Computed values

Crystal, Space group, measured, Theory, Remark, Top optical phonon [cm⁻¹]
strontium carbide-II, No. 15, "SrC2 (I4/mmm): highest zone-centre phonon 1847 cm⁻¹ (powder, Raman)", DFT-PBE, without LO-TO splitting, 1867
WC-type niobium nitride, No. 187, -, DFT-PBE, without LO-TO splitting, 520